{"formula": "rock salt strontium selenide", "sg": "Fm-3m", "expt.": "density = 4.54 g/cm³, a = 6.23 Å (cF8)", "xc": "r²SCAN", "ρ [g/cm3]": 4.481, "⟨d_NN⟩ [Å]": 3.137, "length of lattice vector a [Å]": 6.274, "average distance from the Sr site to its 6 nearest neighbors [Å]": 3.137}
{"formula": "CrCo3", "sg": "R-3m", "xc": "GGA-PBE", "ρ [g/cm3]": 8.695, "⟨d_NN⟩ [Å]": 2.485, "length of lattice vector a [Å]": 2.489, "unit-cell parameter c [Å]": 24.44, "average distance from the Co site to its 12 nearest neighbors [Å]": 2.489}
{"formula": "CuPt-ordered In0.5Al0.5P", "sg": "R3m", "xc": "GGA-PBEsol", "ρ [g/cm3]": 3.711, "⟨d_NN⟩ [Å]": 2.408}
{"formula": "arsenic", "sg": "Pm-3m", "expt.": "As (gray arsenic (α), R-3m): density = 5.73 g/cm³", "xc": "GGA-PBEsol", "ρ [g/cm3]": 6.380, "⟨d_NN⟩ [Å]": 2.692, "length of lattice vector a [Å]": 2.692, "average distance from the As site to its 6 nearest neighbors [Å]": 2.692}
{"formula": "cubic Cs3Sb", "sg": "Fm-3m", "case": "-3% uniaxial strain along [110]", "expt.": "unstrained Cs3Sb (cubic, Fm-3m): density = 4.4 g/cm³", "xc": "GGA-PBE", "ρ [g/cm3]": 4.298, "⟨d_NN⟩ [Å]": 4.004, "shortest Cs–neighbor distance in the first coordination shell [Å]": 4.001, "distance from cesium to the furthest atom in its first coordination sphere [Å]": 4.059, "average lateral strain [%]": 1.096}
{"formula": "quartz (silica)", "sg": "P3221", "expt.": "density = 2.65 g/cm³ (α-quartz (low quartz)), a = 4.9, c = 5.39 Å (α quartz, 298 K)", "xc": "GGA-PBEsol", "ρ [g/cm3]": 2.578, "⟨d_NN⟩ [Å]": 1.621, "length of lattice vector a [Å]": 4.958, "unit-cell parameter c [Å]": 5.453, "average distance from the Si site to its 4 nearest neighbors [Å]": 1.623}
{"formula": "InGaNAs", "sg": "P3m1", "xc": "GGA-PBEsol", "ρ [g/cm3]": 6.039, "⟨d_NN⟩ [Å]": 2.131, "length of lattice vector a [Å]": 3.746, "unit-cell parameter c [Å]": 6.188, "average distance from the N site to its 4 nearest neighbors [Å]": 2.170}
{"formula": "Mo3ReS8", "sg": "Pmm2", "xc": "r2SCAN+rVV10", "ρ [g/cm3]": 5.619, "⟨d_NN⟩ [Å]": 2.391, "length of lattice vector a [Å]": 3.165, "unit-cell parameter b [Å]": 12.39, "unit-cell parameter c [Å]": 5.506, "average distance from the S site to its 3 nearest neighbors [Å]": 2.402}
{"formula": "HfVO4", "sg": "I-4m2", "case": "spins alternating (110) planes", "xc": "GGA-PBEsol", "ρ [g/cm3]": 6.641, "⟨d_NN⟩ [Å]": 1.946}
{"formula": "InGa2AlO6", "sg": "R3", "case": "R3 chemical order, 23% hetero-pairs", "xc": "GGA-PBEsol", "ρ [g/cm3]": 6.172, "⟨d_NN⟩ [Å]": 1.933, "length of lattice vector a [Å]": 5.065, "unit-cell parameter c [Å]": 27.41}
{"formula": "cubic perovskite barium titanate", "case": "-1.5% isotropic strain within the (110) plane", "expt.": "unstrained BaTiO3 (cubic, Pm-3m): density = 6.017 g/cm³ (above 393 K)", "xc": "GGA-PBEsol", "ρ [g/cm3]": 6.314, "⟨d_NN⟩ [Å]": 2.128, "shortest Ti–neighbor distance in the first coordination shell [Å]": 1.956, "distance from titanium to the furthest atom in its first coordination sphere [Å]": 1.980, "strain perpendicular to the (110) plane [%]": 0.897}
{"formula": "FeNi3AgAl3", "sg": "P4mm", "xc": "GGA-PBE", "ρ [g/cm3]": 6.955, "⟨d_NN⟩ [Å]": 2.494, "length of lattice vector a [Å]": 2.882, "unit-cell parameter c [Å]": 12.09, "average distance from the Ag site to its 14 nearest neighbors [Å]": 2.836}
{"formula": "RuCoIrSi6", "sg": "I4mm", "xc": "GGA-PBEsol", "ρ [g/cm3]": 6.790, "⟨d_NN⟩ [Å]": 2.363, "length of lattice vector a [Å]": 3.800, "unit-cell parameter c [Å]": 17.64, "average distance from the Ir site to its 8 nearest neighbors [Å]": 2.459}
{"formula": "ordered Li0.5Na1.5O", "sg": "R-3m", "xc": "GGA-PBEsol", "ρ [g/cm3]": 1.643, "⟨d_NN⟩ [Å]": 1.975, "length of lattice vector a [Å]": 6.950, "unit-cell parameter c [Å]": 7.821, "average distance from the Na site to its 2 nearest neighbors [Å]": 2.170}
{"formula": "hafnium oxide", "sg": "C2/m", "expt.": "HfO2 (tetragonal, P42/nmc): density = 10 g/cm³", "xc": "GGA-PBE", "ρ [g/cm3]": 7.952, "⟨d_NN⟩ [Å]": 1.998, "length of lattice vector a [Å]": 13.17, "unit-cell parameter b [Å]": 3.980, "unit-cell parameter c [Å]": 7.017, "lattice angle β of the conventional cell [°]": 107.1}
{"formula": "Ba3Al2Pb2", "sg": "Immm", "xc": "r²SCAN", "ρ [g/cm3]": 5.658, "⟨d_NN⟩ [Å]": 3.112, "length of lattice vector a [Å]": 4.678, "unit-cell parameter b [Å]": 5.302, "unit-cell parameter c [Å]": 20.83, "average distance from the Pb site to its 2 nearest neighbors [Å]": 2.832}
{"formula": "YAlO3", "sg": "Pnma", "expt.": "density = 5.37 g/cm³ (298 K, Ce-activated), a = 5.32 Å (powder XRD, on the paper's own axes)", "xc": "GGA-PBE", "ρ [g/cm3]": 5.204, "⟨d_NN⟩ [Å]": 1.992, "length of lattice vector a [Å]": 5.395, "unit-cell parameter b [Å]": 7.443, "unit-cell parameter c [Å]": 5.209, "minimum nearest-neighbour distance for Al [Å]": 1.925}
{"formula": "NaBeAs", "sg": "F-43m", "expt.": "NaBeAs (Ni2In type, P63/mmc): density = 3.16 g/cm³ (directly measured density)", "xc": "GGA-PBE", "ρ [g/cm3]": 3.534, "⟨d_NN⟩ [Å]": 2.536, "length of lattice vector a [Å]": 5.857, "minimum nearest-neighbour distance for Be [Å]": 2.536}
{"formula": "TiNbN2", "sg": "P4/mmm", "xc": "LDA", "ρ [g/cm3]": 7.180, "⟨d_NN⟩ [Å]": 2.132, "length of lattice vector a [Å]": 3.026, "unit-cell parameter c [Å]": 4.263, "minimum nearest-neighbour distance for Nb [Å]": 2.132}
{"formula": "MgCdAs2O7", "sg": "C2", "xc": "GGA-PBEsol", "ρ [g/cm3]": 4.676, "⟨d_NN⟩ [Å]": 1.785, "length of lattice vector a [Å]": 10.59, "unit-cell parameter b [Å]": 8.877, "unit-cell parameter c [Å]": 6.708, "lattice angle β of the conventional cell [°]": 116.1}
{"formula": "Ba2ScSbO6", "sg": "P4/mmm", "case": "P4/mmm order with 67% unlike pairs", "expt.": "Ba2ScSbO6 (tetragonal): density = 6.54 g/cm³", "xc": "GGA-PBE", "ρ [g/cm3]": 6.227, "⟨d_NN⟩ [Å]": 2.206}
{"formula": "Al2InGaO6", "sg": "P-6m2", "xc": "GGA-PBEsol", "ρ [g/cm3]": 5.116, "⟨d_NN⟩ [Å]": 1.973, "length of lattice vector a [Å]": 3.245, "unit-cell parameter c [Å]": 11.90, "average distance from the Al site to its 6 nearest neighbors [Å]": 2.068}
{"formula": "AuGaCl4", "sg": "C2/m", "xc": "PBE+D3(BJ)", "ρ [g/cm3]": 4.796, "⟨d_NN⟩ [Å]": 2.435, "length of lattice vector a [Å]": 11.68, "unit-cell parameter b [Å]": 3.560, "unit-cell parameter c [Å]": 6.960, "lattice angle β of the conventional cell [°]": 102.3}
{"formula": "tin tetrachloride", "sg": "C2/c", "xc": "PBE+D3(BJ)", "ρ [g/cm3]": 3.144, "⟨d_NN⟩ [Å]": 2.414, "unit-cell parameter c [Å]": 6.243, "lattice angle β of the conventional cell [°]": 90.11, "average distance from the Sn site to its 6 nearest neighbors [Å]": 2.498}